Hf2ZrNbO8 (space group R3m, rhombohedral) was studied in SevenNet-0 (machine-learned potential), where its elastic tensor component C44 equals 135.0 GPa, its ν (Hill average) equals 0.319, its isotropic aggregate VP equals 6.556 km/s, its shear sound speed (polycrystalline) equals 3.378 km/s and its θD from elastic constants equals 507.4 K. OsIrTe4 (space group P2/m, monoclinic) was studied in GGA-PBE, where its density of states within about 0.2 eV of the Fermi energy equals 0.913 states/eV per atom. In the lab, unstrained La2C3 (I-43d) shows a volume of 17.14 Å³/atom (diffraction). Within PET-MAD-S 1.6 (machine-learned potential), Pu2C3-type La2C3 ((001) plane strained biaxially by -1.6%) is found to have a mean atomic volume of 16.6 Å3/atom. Sn3SSeTe (space group P3m1, trigonal) (cell parameters taken from Ge3SSeTe) was studied in GGA-PBEsol, where its mean nearest-neighbor separation equals 2.781 Å and its average distance from the Sn site to its first coordination shell equals 2.796 Å. ZnSnSeTe (space group P-6m2, hexagonal) was studied in r²SCAN+rVV10, where its calculated band gap equals 0.46 eV. Within LDA (VWN), WN (space group P6_3mc, hexagonal) is found to have a density of states within about 0.2 eV of the Fermi energy of 0.689 states/eV per atom and an average electron speed at the Fermi level of 3.944 10⁵ m/s. Measurements on Ag (Fm-3m) find a volume of 17.06 Å³/atom (diffraction). Within PW91, Ag is found to have a mean atomic volume of 17.8 Å3/atom. Within r²SCAN, MoAl (space group Cmmm, orthorhombic) is found to have a lattice parameter a of 3.279 Å, a b-axis length of 4.336 Å, a c of 4.257 Å, a density of 6.746 g/cc and a mean nearest-neighbor separation of 2.687 Å. Within SCAN, rhombohedral Bi (remark: doubtful) is found to have a density of states within about 0.4 eV of the Fermi energy of 0.135 states/eV per atom. In the lab, GaS (P63/mmc) shows a volume of 21.57 Å³/atom (diffraction). GaS (space group I4/mcm) was studied in GGA-PBE, where its mean atomic volume equals 21.8 Å3/atom. ZnGeO2 (space group P4/nmm, tetragonal) was studied in rVV10, where its calculated band gap equals 1.20 eV. high-temperature LaBO3 was studied in mBJ, where its calculated band gap equals 4.28 eV. ordered In0.5Ga0.5S (space group R3m, rhombohedral) was studied in optB88-vdW, where its lowest ω_opt(Γ) (< 0 if imaginary) equals 51.23 1/cm. Within rev-vdW-DF2, WPtSe2Te2 (space group P2/m) is found to have a mean atomic volume of 24.2 Å3/atom. OsRu3B8 (space group Amm2, orthorhombic) was studied in rev-vdW-DF2, where its density of states within about 0.4 eV of the Fermi energy equals 0.235 states/eV per atom. La2ZnVO6 (space group P4/mmm) was studied in GGA-PBEsol, where its E_f equals -2.77 eV/atom. Ca2CdSnF8 (space group P4mm, tetragonal) was studied in HSE06@PBE, where its calculated smallest valence-to-conduction band gap at the same k-point equals 4.253 eV. Experiment gives Cd0.5Zn0.5S0.5Se0.5 (wurtzite, P63mc) a band gap of 2.45 eV (film, 300 K, optical transmission). ordered Cd0.5Zn0.5S0.5Se0.5 (space group Pmm2, orthorhombic) (at 0.5 GPa) was studied in HSE06@PBE, where its calculated smallest valence-to-conduction band gap at the same k-point equals 1.960 eV. Pd4Se (space group P-421c) was studied in r²SCAN, where its mean atomic volume equals 15.9 Å3/atom. Within r²SCAN, TiRu3O8 (space group Immm) is found to have a lattice parameter a of 6.009 Å, a b-axis length of 6.464 Å, a c of 6.491 Å, a density of 6.311 g/cc, a mean nearest-neighbor separation of 1.942 Å and a shortest O–neighbor distance in the first coordination shell of 1.902 Å. As measured, GeO2 (P42/mnm) has a highest zone-centre phonon of 870 cm⁻¹ (rutile, single crystal, B2g, Raman). Within PET-OMAD-S (machine-learned potential), rutile GeO2 (space group P42/mnm) (remark: without LO-TO splitting) is found to have a highest Γ-point phonon frequency of 810 1/cm. Measurements on Ni3Fe (Pm-3m) find a C12 of 148 GPa (298 K), a C44 of 124 GPa (298 K) and an ordered moment of 3.1 μB (single crystal, for Fe, 300 K, atomically ordered, neutron scattering). Within optB86b-vdW, L12 Ni3Fe is found to have an elastic tensor component C12 of 168.0 GPa, an elastic tensor component C44 of 139.5 GPa, a max. atomic spin moment ms of 2.837 μB, a ν (Hill average) of 0.292, an isotropic aggregate VP of 6.242 km/s and a shear sound speed (polycrystalline) of 3.385 km/s. Within HSE06@PBE, PbFBr (space group P4/nmm) is found to have a calculated smallest valence-to-conduction band gap at the same k-point of 3.415 eV. Within r²SCAN, a two-dimensional crystal of GeBi2SeTe3 (remark: doubtful) is found to have an E_vac − E_VBM of 5.34 eV.